Simulation summary

At the QSGW level, Al1 Au2 Ga1 Se4 (space group I-4) shows a calculated electronic band gap of 1.20 eV.
At the HSE06 level, PrTeI (space group Pmmn) (remark: 4f levels left out) shows a calculated electronic band gap of 2.42 eV.
At the HSE06+D3 level, As1 In11 S36 Y12 (space group Pm) shows a calculated electronic band gap of 2.30 eV.
According to G0W0 with spin-orbit coupling, Al1 Ga1 Sr1 Te4 (space group P4/nbm) has a calculated electronic band gap of 1.81 eV.
At the HSE06 level, Bi2 Mo1 O6 (space group Aea2) shows a calculated electronic band gap of 3.52 eV. Measurements on Bi2 Mo1 O6 (aurivillius, Pca21) find a band gap of 2.7 eV.
According to HSE06, B2 Bi2 O7 Sr1 (space group P6₃/m) has a calculated electronic band gap of 3.90 eV.
At the HSE06 level, AgCuAl2S4 (space group I-4) shows a calculated electronic band gap of 3.04 eV.
According to r2SCAN, Bi3 Ir1 O7 (space group Cmcm) has a calculated electronic band gap of 0.00 eV.
At the r2SCAN level, Ir8 Ni1 (space group I4/mmm) shows a calculated electronic band gap of 0.00 eV.
According to HSE06, O11 Zr6 (space group Pmm2) has a calculated electronic band gap of 1.16 eV.
According to r2SCAN, Cu2 Ga3 Zr2 (space group Cmcm) has a calculated electronic band gap of 0.00 eV.
At the HSEsol level, Cu1 O1 Se1 Y1 (space group P4/nmm) shows a calculated electronic band gap of 2.46 eV. Experimentally, Cu1 O1 Se1 Y1 (P4/nmm) has an optical gap of 2.58 eV (polycrystal, bulk).
According to r2SCAN, La3Pd4Si4 (space group Immm) has a calculated electronic band gap of 0.00 eV. In experiments on it, the band gap is 0 eV (a metal, no gap).
According to HSE06, NiC6ON2H4Cl2 (space group P2/c) has a calculated electronic band gap of 2.46 eV.
According to HSE06, Be1 Nd2 O5 Sr1 (space group Pna2₁) (remark: 4f levels left out) has a calculated electronic band gap of 5.39 eV.
At the HSE06 level, Bi12NiTa3O28 (space group P1) shows a calculated electronic band gap of 0.95 eV.
According to r2SCAN+rVV10, La4Ga2O9 (space group P21/c) has a calculated electronic band gap of 4.25 eV.
At the DD-r2SCANH with spin-orbit coupling level, Cu2 Te4 Tl2 Zr1 (space group C222) shows a calculated electronic band gap of 0.92 eV.
At the r2SCAN+rVV10 level, Ba2In5P5 (space group Pnma) shows a calculated electronic band gap of 0.59 eV.
According to HSE06, BaIn2Te2S2 (space group Cccm) has a calculated electronic band gap of 2.51 eV.
According to r2SCAN, Sb4 Sc5 Se1 (space group Immm) has a calculated electronic band gap of 0.00 eV.
At the LDA level, Ca3 Ni8 Y1 (space group R3m) shows a calculated electronic band gap of 0.00 eV.
At the HSE06 level, N3 Sr1 W1 (space group P1) shows a calculated electronic band gap of 2.01 eV.
According to r2SCAN, CaLaNi2Pb2 (space group P-3m1) has a calculated electronic band gap of 0.00 eV.
At the HSE06 level, Tl2Hg5Te8 (space group I-4m2) shows a calculated electronic band gap of 0.29 eV.
According to HSE06, Cd1 Hg1 Mg2 S4 (space group P-4m2) has a calculated electronic band gap of 2.54 eV.
According to HSE06, Be15 Cr1 O16 (space group Cm) has a calculated electronic band gap of 3.64 eV.
According to HSE06, baghdadite (Ca₃ZrSi₂O₉) has a calculated electronic band gap of 6.33 eV.
At the r2SCAN level, Ga2 Sc3 Tc1 (space group P-3m1) shows a calculated electronic band gap of 0.00 eV.
At the HSE06 level, As2 Li8 Se1 (space group R-3m) shows a calculated electronic band gap of 1.96 eV.
According to r2SCAN0, Ba11 O16 Pd1 Sr4 (space group I4/mmm) has a calculated electronic band gap of 3.58 eV.
According to HSE06, BaZnOS (space group P63mc) has a calculated electronic band gap of 3.62 eV. As measured, BaZnOS (Cmcm) has an optical gap of 3.9 eV (give or take 0.3, at an unstated temperature, by diffuse-reflectance spectroscopy).